Calculated properties

Formula	Space group	Case	Method	Result	experiment
cuprite Cu2O	-	under biaxial strain of +1.5% in the (001) plane, other dimensions fixed	DFT-LDA	calculated smallest valence-to-conduction band gap at the same k-point 0.482 eV	unstrained Cu2O (cubic, Pn-3m): band gap 2.17 eV (298 K)
C40 CrSi2	P6222	+2% uniaxial strain along [0001]	GW (G₀W₀@PBE)	calculated bandgap 0.51 eV	unstrained CrSi2 (C40, P6222): band gap 0.35 eV (thermal gap, resistivity and Hall effect)
CoCuPt	P63/mmc	-	DFT (PBEsol)	cell volume per atom 12.7 Å³ per atom	-
Au	Fm-3m	-	RPBE	cell volume per atom 18.5 Å³ per atom	volume 16.96 Å³/atom (diffraction)
PbCd2F6	I4/mmm, No. 139	-1.5% equibiaxial strain in (001)	HSE06@PBE	calculated bandgap 4.13 eV	-
Ruddlesden–Popper Sr4V3O10	-	-	DFT (PBE)	near-Fermi-level density of states (DOS, window half-width ≈ 0.4 eV) 0.328 states/eV per atom; spin polarization near the Fermi level 23.82 %; max. atomic spin moment ms 0.434 μB	-
In3GaSe2S2	P3m1, No. 156	-3% equibiaxial strain in (0001)	PET-OMAD-S+D3(BJ) (machine-learned potential)	cell volume per atom 23.9 Å³ per atom	-
Mg2CdZnO4	Pm, No. 6	-	SevenNet-l3i5 (machine-learned potential)	cell volume per atom 13.4 Å³ per atom	-
FeSi-type OsSi	P213, No. 198	-1% equibiaxial strain in (111)	B3LYP	calculated smallest valence-to-conduction band gap at the same k-point 1.548 eV	unstrained OsSi (P213): band gap 0.34 eV (direct)
Ga3PAsSb	P3m1, No. 156	+1.5% equibiaxial strain in (0001)	PET-OMat-S (machine-learned potential)	cell volume per atom 25.4 Å³ per atom	-
ScInO3	R3c, No. 161	-	MACE-MPA-0 (machine-learned potential)	cell volume per atom 12.6 Å³ per atom	-
NbIrCoAl	P4mm, No. 99	-	DFT (PBEsol)	near-Fermi-level density of states (DOS, window half-width ≈ 0.2 eV) 0.631 states/eV per atom; Drude ħω_p (rms average over x, y and z) 5.558 eV; ab-plane unscreened plasma frequency 5.513 eV; orientation-averaged ρλ product 8.587 10⁻¹⁶ Ω m²; basal-plane resistivity scaling figure of merit (ρ0λ) 8.503 10⁻¹⁶ Ω m²; c-axis resistivity scaling figure of merit (ρ0λ) 8.761 10⁻¹⁶ Ω m²	-